Calculated properties

β-indium monoselenide, Co_{In}, substitution level 1/16 by DD-RSH-CAM → computed widest gap near the Fermi level 0.745 eV, computed gap between filled and empty levels 0.369 eV, net spin moment of the cell 2 μB, largest spin moment on one atom 2.724 μB; vs experimental value: InSe (P63/mmc): band gap = 1.34 eV (as the energy of the lowest free exciton, at 17 K, by optical absorption, on a single crystal)
orthorhombic Cd2ZnS3 (space group Pmn2_1), neutral Zn_{Cd} (site 2 of 2), supercell of 24 atoms by r²SCAN → computed widest gap near the Fermi level 1.749 eV, computed gap between filled and empty levels 1.749 eV